Simulation summary

In experiments on MgS (Fm-3m), the volume is 17.61 Å³/atom (diffraction). Calculations on magnesium sulphide (No. 186) with MACE-MPA-0 (machine-learned potential) yield a mean atomic volume of 23.2 A^3/atom. With PBEsol+D3(BJ), we obtain for CuCd2GaSe4 (I-42m) a mean atomic volume of 23.9 A^3/atom. Calculations on Pb₆Sn₂Se₃Te₅ (No. 38) (under biaxial strain of -1% in the (001) plane) with PBEsol yield a mean atomic volume of 30.4 A^3/atom. Calculations on NiIrSi₂ (nickel iridium silicide) (No. 4) (pressure: 12 GPa) with PBEsol yield a mean atomic volume of 11.7 A^3/atom. With PBEsol, we obtain for tantalum phosphide (No. 109) (uniaxial strain ε = -3% along [100]) a mean atomic volume of 15.4 A^3/atom. Calculations on ScGaO₃ (scandium gallium oxide) (No. 161) (pressure: 7.5 GPa) with PBE yield a mean atomic volume of 10.5 A^3/atom. With PBE, we obtain for Bi₃V₃N₈ (bismuth vanadium nitride) (No. 6) a mean atomic volume of 16.8 A^3/atom. With PET-OMAD-S (machine-learned potential), we obtain for TaVS5 (I4mm) a mean atomic volume of 30.8 A^3/atom. Calculations on bismuth antimonide (No. 186) with PET-OMat-S (machine-learned potential) yield a mean atomic volume of 41.4 A^3/atom. Calculations on GeSi₅C₅Sn (No. 8) with PET-OMat-S (machine-learned potential) yield a mean atomic volume of 12.8 A^3/atom. When H4ScNF4 (Pnma) is measured, the volume is 10.73 Å³/atom (93 K, diffraction). Calculations on H4ScNF4 (I4/mcm) with PET-MAD-S 1.6+D3(BJ) (machine-learned potential) yield a mean atomic volume of 10.0 A^3/atom. With PBE, we obtain for Cu₄Zn₄AsP₃ (No. 215) (under biaxial strain of +3% in the (001) plane) a mean atomic volume of 16.2 A^3/atom. With LDA, we obtain for ScGe₂SbTe₅ (No. 156) a mean atomic volume of 28.0 A^3/atom. When PtGa2 (Fm-3m) is measured, the volume is 17.21 Å³/atom (diffraction). Calculations on CaF2-type PtGa₂ with RPBE yield a mean atomic volume of 18.6 A^3/atom. Calculations on Ca2RuPbO6 (P4/mmm) with MACE-MPA-0 (machine-learned potential) yield a mean atomic volume of 13.8 A^3/atom. Calculations on CoNi₃Ge₈ (cobalt nickel germanide) (No. 123) with LDA yield a mean atomic volume of 14.6 A^3/atom. Calculations on Rb₃Ni₂F₇ (rubidium nickel fluoride) (No. 139) with PBE+U yield a mean atomic volume of 15.8 A^3/atom. With PET-OMAD-S (machine-learned potential), we obtain for Hf2Zr3O10 (I4/mmm) (+1% biaxial strain in the (001) plane) a mean atomic volume of 10.9 A^3/atom. Measurements on unstrained Fe (Im-3m) find a volume of 11.64 Å³/atom (10 K, diffraction). With MACE-MPA-0 (machine-learned potential), we obtain for iron (No. 139) (uniaxial strain ε = +2.4% along [001]) a mean atomic volume of 10.5 A^3/atom. Measurements on ZnSe (P63mc) find a volume of 22.39 Å³/atom (diffraction). With PBE, we obtain for wurtzite ZnSe (P63mc) a mean atomic volume of 23.6 A^3/atom. Calculations on intermetallic HfPdTi (No. 62) (pressure: 10 GPa) with r²SCAN+D3(BJ) yield a mean atomic volume of 17.0 A^3/atom. Experimentally, Y (P63/mmc) at ambient pressure has a volume of 33.01 Å³/atom (diffraction). Calculations on yttrium (No. 166) (pressure: 6 GPa) with MEAM (force field) yield a mean atomic volume of 29.9 A^3/atom. Calculations on intermetallic AuCuSn₂ (No. 164) with PBEsol yield a mean atomic volume of 20.3 A^3/atom. With r2SCAN, we obtain for LiAlHf₂O₆ (lithium aluminum hafnium oxide) (No. 25) a mean atomic volume of 12.5 A^3/atom. Calculations on TiReSe₃Te (No. 156) (pressure: 6 GPa) with rev-vdW-DF2 yield a mean atomic volume of 20.2 A^3/atom. Experimentally, MgTiO3 (R-3) has a volume of 10.25 Å³/atom (diffraction). Calculations on magnesium metatitanate (No. 160) with PBE (remark: doubtful: the cell isn't fully relaxed) yield a mean atomic volume of 12.0 A^3/atom. With SevenNet-0 (machine-learned potential), we obtain for LaTiFe4Si4 (C2/m) a mean atomic volume of 14.4 A^3/atom. Calculations on ZrVN₂ (zirconium vanadium nitride) (No. 166) (pressure: 4 GPa) with PET-OMat-S (machine-learned potential) yield a mean atomic volume of 10.4 A^3/atom. With PBEsol, we obtain for Ta3NbO10 (Amm2) (-2.4% biaxial strain in the (001) plane) a mean atomic volume of 16.7 A^3/atom. With PBE+D3(BJ), we obtain for Ga₂SeTe₂ (No. 12) a mean atomic volume of 26.1 A^3/atom. Calculations on lithium scandate (No. 166) with rigid-ion Morse (force field) yield a mean atomic volume of 10.2 A^3/atom. Calculations on YGaN₂ (yttrium gallium nitride) (No. 123) (pressure: 3 GPa) with PBEsol yield a mean atomic volume of 12.2 A^3/atom.